Calculated properties

When CuGa3P2Se2 in P-4m2 is calculated with DFT-r2SCAN, the E_form is -0.54 eV per atom.
When Rb2KBi3O9 in P4/mmm is calculated with DFT-r2SCAN, the calculated energy gap is 0.00 eV.
We ran anisotropic Eliashberg theory in r2SCAN on ScTi3Mo2C6 in R-3m and found that its r2SCAN superconducting critical temperature from the anisotropic Eliashberg equations is 29.4 K.
We ran r2SCAN with the gap of HSE06, with independent particles on Sr16Al8Ta3Nb5O48 in R-3m and found that its imaginary part of the film's refractive index at 193 nm is 1.26 and its film n at 193 nm is 2.29.
We ran phonons alone in PBEsol, with the spins held in order, at 300 K on FeNi2 in Immm and found that its phonon-limited electrical resistivity at 300 K is 2.19 micro-ohm cm and its electron MFP for e-ph scattering ℓe-ph(300 K) is 65.8 nm.
When Hf2Zr3AlSi2N in C2/c is calculated with DFT-r2SCAN, the mass per unit volume is 7.84 g/cm^3, the decomposition energy (negative if stable) is 59 meV atom⁻¹, the cohesion energy is 6.28 eV per atom and the electronic DOS g(EF) is 0.35 per eV per atom.
When La3Mg2TaO9 in P2_1/c is calculated with DFT-r2SCAN, the shear modulus G is 82 GPa and the E-modulus is 206 GPa.
When K3NaSn in I-43m is calculated with DFT-r2SCAN, the volume per atom is 56.5 Å³/atom.
When Ag2MgSiTe4 in Pmn21 is calculated with DFT-r2SCAN, the mass per unit volume is 5.17 g/cm^3, the decomposition energy (negative if stable) is 7 meV atom⁻¹ and the cohesion energy is 2.99 eV per atom.
When Gd3O3N in I4132 is calculated with DFT-HSE06, the calculated minimum direct energy gap is 3.05 eV.
When a (0001) slab of CdI2-type NiO2 (NSP calculation) is calculated with r2SCAN+U+rVV10, the ionization potential (IP) is 8.77 eV.
We ran DD-r2SCANH with spin-orbit coupling on Ba3Y2O6 in I4/mmm and found that its DD-r2SCANH minimum direct gap minus fundamental gap is 0.00 eV.
We ran DFT-r2SCAN on Sr3La2O5 in I4/mmm and found that its E_form is -2.99 eV per atom.
When a (1 1 0) slab of TaW3 in Immm is calculated with DFT-r2SCAN, the surface formation energy is 3.77 J/m2.
When ordered In0.2Al0.8N in Cmc2_1 is calculated with r2SCAN+rVV10, the mass per unit volume is 4.33 g/cm^3, the decomposition energy (negative if stable) is 22 meV atom⁻¹ and the cohesion energy is 5.51 eV per atom.
When SrBi2O6 in P-31m is calculated with r2SCAN+rVV10, the mass per unit volume is 7.03 g/cm^3, the decomposition energy (negative if stable) is 34 meV atom⁻¹ and the cohesion energy is 4.23 eV per atom.
We ran a learned potential, Reuss's bound at 300 K, on a structure that the potential relaxed and DFT didn't on Ca4Al6O12Te in I-43m and found that its MLIP-predicted bulk modulus (Reuss average) at 300 K is 94.5 GPa.
Experimentally, Tl2S (R3) has a volume of 28.91 Å³/atom (diffraction). We ran optB86b-vdW on Tl2S in P6_3/mmc and found that its volume per atom is 30.6 Å³/atom.
We ran phonons alone in r2SCAN, at 300 K on Zr2TaBeB5 in P3m1 and found that its r2SCAN electron mean free path at 300 K is 37.7 nm.
We ran DFT-r2SCAN on HgB4N4 in P-6m2 and found that its lowest principal plasma energy is 0.14 eV, its principal plasma energy ratio ħω_p,mid/ħω_p,max is 1, its fraction of incident solar radiation absorbed by a flat surface is 52 %, its light transmittance τv of a layer of thickness 10 nm under daylight illumination is 89 %, its LSPR quality factor −ε′/ε″ (λ = 633 nm) is 1.45 and its spectral reflectance at 633 nm is 53 %.
Measurements on CuZn (Pm-3m) find a formation enthalpy of -23.9 kJ/mol, or -0.124 eV/atom. When β-brass (CuZn) in Pm-3m is calculated with r2SCAN+rVV10, the E_form is -0.11 eV per atom.
We ran r2SCAN+U on CuZnVO4 in Imma (remark: the magnetic order is undecided) and found that its largest atomic magnetic moment is 0.80 μ_B, its volume magnetization μ0M is 0.00 T and its energy advantage of parallel spin alignment over the best alternative arrangement is -15 meV per magnetic atom.
When Be2Ga2SnO7 in Cmc21 is calculated with DFT-HSE06, the magnetic moment is 0.00 μB per atom.
When Li5Cd4SnSb3 in P-42m is calculated with DFT-r2SCAN, the bulk modulus K is 41 GPa.
We ran PBEsol, for the best-conducting or the mean polarisation on Ca8Pd in Fm-3m (wavelength: 633, thickness: 10) (remark: above a zero of ε1 at 4.18 eV that is too damped to count) and found that its lowest plasmon energy ħω_p (highest-conductivity or averaged polarization) is 8.79 eV.
When Ir2Si3Te in P2_1 is calculated with HSEsol, the magnetic moment is 0.00 μB per atom.
We ran Boltzmann equation in the hybrid HSE06 on Ca2SnO4 in P-62m (temperature: 300) and found that its average lattice thermal conductivity at 300 K (HSE06) is 3.69 W/mK, its phonon thermal conductivity κph in the direction where it is lowest, from the Boltzmann equation with HSE06 at 300 K is 2.37 W/mK, its ratio of largest to smallest principal lattice thermal conductivity at 300 K from the phonon Boltzmann equation at the HSE06 level is 2.67, its HSE06 average phonon linewidth-to-frequency ratio at 300 K is 3.4 % and its ratio of coherences' conductivity κC to total lattice thermal conductivity at 300 K (Boltzmann equation, HSE06) is 17.35 %.
When CaCdSnP2 in R-3m is calculated with DFT-r2SCAN, the magnetic moment is 0.00 μB per atom.
We ran DFT-HSE06 on Cs4ZnSnBi2Te2 in Pccm and found that its calculated energy gap is 1.14 eV.
When VFeCo4Ga2 in I4_1/amd is calculated with DFT-r2SCAN, the largest atomic magnetic moment is 3.02 μ_B, the volume magnetization μ0M is 0.88 T, the absolute value of the spin polarization at EF is 100 % and the energy advantage of parallel spin alignment over the best alternative arrangement is 137 meV per magnetic atom.
When Sr3AgHBrF3 in Imm2 is calculated with HSEsol, the calculated energy gap is 1.45 eV.
We ran DFT-r2SCAN on a (0001) slab of MgAlB4 in P6/mmm and found that its work function φ is 4.04 eV.